Computed values

r2SCAN, from the Fermi surface predicts that CaZnSi (P6_3/mmc) has a mean plasma frequency of 1.54 eV. r2SCAN+D4 gives (BF3)(SOF2)(CF4)2 (P1) a bulk modulus of 7 GPa. r2SCAN+DMFT at 600 K, paramagnetic gives silver monoxide (AgO) (P4_2/mmc) (double counting: following, kelvin: 600) a paramagnet's gap by DMFT of 0.0 eV. When AgO (P21/c) is measured, the band gap is 1.1 eV (upper end of a quoted experimental range). r2SCAN+rVV10 predicts that Mg6Be24Se25S5 (P-4m2) has a density of 3.81 g/cm³, an energy above competing phases of 40 meV/atom and a cohesive energy of 4.18 eV/atom. r2SCAN gives a (010)-oriented surface of Cs3Bi2V3O12 (Cc) a surface energy of 0.29 J/m². r2SCAN predicts that Cu2CdO4 (I41/a) has a net moment of 0.00 μB per atom. the Bethe-Salpeter equation (on r2SCAN's bands) predicts that RbCdCl3 (Pnma) (gap: G0W0) has a binding energy of the lowest singlet exciton by the Bethe-Salpeter equation of 0.814 eV, a height of the first bright exciton above the lowest singlet of 0.000 meV, a separation of the lowest singlet from the first that isn't dark of 0.000 meV, a total oscillator strength of the first bright exciton of 0.70 per nm³, a best-polarised oscillator strength of the first bright exciton of 2.1 per nm³ and a height of the lowest singlet exciton above the lowest triplet of 358.8 meV. HSE06 with spin-orbit coupling where it matters, averaged at 300 K, over all directions gives HfSe2S (P2_1/m) (carriers: both) a mean hole mass in HSE06 of 1.29 mₑ.